Computed values

zinc blende AlN by GW (G₀W₀@PBE) -> computed minimum direct band gap 5.569 eV [lab value: AlN (F-43m): smallest direct gap 5.93 eV (film, spectroscopic ellipsometry)]
Zr2NbO6 (space group P-3m1, No. 164) by DFT-LDA -> DOS near EF (about ±0.2 eV) 0.741 states/eV per atom